crystal	symmetry	system	theory	remark	result	observed
monoclinic tungsten trioxide	#14	-	hybrid DFT (HSE06)	doubtful: it includes the strain energy of another functional's geometry	formation energy -2.1 eV per atom	formation enthalpy = -842.9 kJ/mol
germanium disulfide (GeS₂)	#7	-	DD-RSH-CAM	-	theoretical largest energy gap near the Fermi level 4.388 eV; theoretical energy separation between the highest filled and lowest empty states 4.388 eV	GeS2 (phase not stated): band gap = 3.4 eV
iridium zinc germanide IrZn₂Ge	#194	(0001) surface plane, thickness t = 12.3 Å	DFT (r2SCAN)	-	average DOS within approximately ±0.2 eV of the Fermi level 0.194 states/eV per atom	-
strontium magnesium palladium germanide Sr₂MgPd₃Ge₄	#115	-	DFT (r2SCAN)	-	cell length a 4.390 Å; c 10.62 Å	-
perovskite YGaO₃	#62	germanium-on-oxygen substitution (GeO) (4-fold site), 1 out of 24	DFT (LDA)	doubtful: it includes the strain energy of another functional's geometry	energy of substitution 10.3 eV	-
Ir-Au-Rh compound Ir₁₃AuRh₂	#5	large pair separation	HSEsol	-	average DOS within approximately ±0.4 eV of the Fermi level 0.687 states/eV per atom	-
La-Pt-In compound La₂Pt₂In	#127	-	DFT (PBEsol)	-	formation energy -1.0 eV per atom	-
hafnium vanadium oxide Hf₃VO₈	#12	sulfur-on-oxygen substitution (S_O) (site 3 of 3), 1 out of 32	DFT (r2SCAN)	-	theoretical largest energy gap near the Fermi level 0.727 eV; theoretical energy separation between the highest filled and lowest empty states 0.727 eV	-
Cr2AlC MAX phase	P63/mmc	-	hybrid DFT (HSE06)	-	average DOS within approximately ±0.4 eV of the Fermi level 0.362 states/eV per atom	-
copper aluminum gallium telluride Cu₃AlGa₂Te₆	#157	-	PBEsol+D3(BJ)	-	formation energy -0.1 eV per atom	-
Hg₄PoTe₃	#221	-	RPA@r2SCAN	-	formation energy 0.0 eV per atom	-
La-Y-Ag compound LaYAg₂	#123	-	SCAN+rVV10	doubtful: it includes the strain energy of another functional's geometry	formation energy -0.4 eV per atom	-
Pt-Au compound Pt₃Au₂	#164	-	DFT (r2SCAN)	-	cell length a 2.796 Å; c 11.92 Å	-
Ca3NTe	R-3m	Se substituting for Te, 1 in 7	DFT (PBEsol)	-	average DOS within approximately ±0.4 eV of the Fermi level 0.418 states/eV per atom	-
sodium cadmium arsenide NaCdAs	#62	(001) surface plane, thickness t = 8.0 Å	DFT (PBEsol)	-	CBM depth below vacuum 3.0 eV	-
Au₄Mg₂SiGeS₆Se₂	#8	-	PBE0-1/3	doubtful: it includes the strain energy of another functional's geometry	mixing enthalpy with respect to Cm Au₂MgSiS₃Se and Cm Au₂MgGeS₃Se 0.520 meV/atom	-
U-Pt-Al compound UPtAl	#189	(101̄0) surface plane, thickness t = 17.8 Å	DFT (LDA)	-	vacuum work function 3.3 eV	-
CdZn₄Se₄Te	#44	(100) surface plane, thickness t = 8.2 Å	DFT (r2SCAN)	-	surface energy 0.3 J/m^2	-
Ta-Au compound TaAu₄	#139	-	DFT (r2SCAN)	-	cell length a 2.927 Å; c 20.38 Å; ρ 18.43 g/cc; mean nearest-neighbour distance 2.882 Å; minimum atomic pair distance r_min 2.855 Å	-
francium sodium copper phosphide FrNa₂Cu₃P₂	#166	-	DFT (PBEsol)	-	electron band mass 0.12 m_e	-
tantalum iridium oxide TaIrO₄	#12	neutral iridium antisite on the tantalum site (IrTa), 48-atom host supercell	PBEsol+SOC	doubtful: the moment doesn't fit the electron count, so bands are partly filled on this k-mesh	total spin magnetic moment of the cell 0.600 Bohr magnetons; largest single-site spin moment (m_max) 0.172 Bohr magnetons; magnitude of the largest atomic orbital magnetic moment 0.066 Bohr magnetons	-
CoAsTe	#198	(001) surface plane, thickness t = 11.8 Å	hybrid DFT (HSE06)	-	mean nearest-neighbour distance 2.393 Å; distance between the top and bottom atomic planes of the slab 10.51 Å; minimum atomic pair distance r_min 2.276 Å	-
KNCO	#160	(112̄0) surface plane, thickness t = 8.3 Å	r2SCAN+rVV10	-	CBM depth below vacuum 1.0 eV	-
Ag-Cu-Al compound AgCuAl	#11	(010) surface plane, thickness t = 4.4 Å	vdW-DF-C09	-	surface energy 1.4 J/m^2	-
Y-Fe-Pd compound YFePd₆	#123	-	DFT (r2SCAN)	-	average DOS within approximately ±0.4 eV of the Fermi level 0.621 states/eV per atom; electron spin polarization in an energy window around EF -18.34 %; largest single-site spin moment (m_max) 3.639 Bohr magnetons	-
Cs2KInBr4	I4/mmm	-	DFT (PBEsol)	-	formation energy -1.6 eV per atom	-
Ti-Mo compound TiMo₃	#225	(110) surface plane, thickness t = 6.6 Å	hybrid DFT (HSE06)	-	vacuum work function 4.7 eV	-
scandium aluminum nitride Sc₆Al₂N	#225	gallium-on-aluminum substitution (GaAl), 1 out of 8	r2SCAN+rVV10	-	energy of substitution -0.4 eV	-
TiO2-II	Pbcn	Y substituting for Ti, 1 in 8	DFT (PBEsol)	-	energy of substitution 1.6 eV	-
Mo-Ru-Co compound Mo₅Ru₈Co	#8	-	DFT (PBEsol)	-	average DOS within approximately ±0.4 eV of the Fermi level 0.996 states/eV per atom	-
Rh2Sn	Pnma	(110) surface, 8.4 Å film	DFT (r2SCAN)	-	mean nearest-neighbour distance 2.628 Å; distance between the top and bottom atomic planes of the slab 7.422 Å; minimum atomic pair distance r_min 2.566 Å	-
tungsten titanium oxide WTiO₄	#109	(110) surface plane, thickness t = 4.7 Å	HSE12	-	ionization energy 5.1 eV	-